Simulation summary

rhombohedral Al1 Cu1 (R-3m) / AM05 / volume per atom: 13.2 Å3/atom [experiment: Al1 Cu1 (C2/m): volume = 14.03 Å³/atom (diffraction)]
RbMnTe2 (I-4m2), +3% biaxial strain in the (100) plane / PET-OMat-S (machine-learned potential) / volume per atom: 36.4 Å3/atom
rhombohedral ordered Sn0.5Si0.5O2 (R-3m) / rigid-ion Morse (force field) / volume per atom: 22.3 Å3/atom
L11 PtCu, under biaxial strain of -1% in the (0001) plane / r²SCAN / volume per atom: 13.5 Å3/atom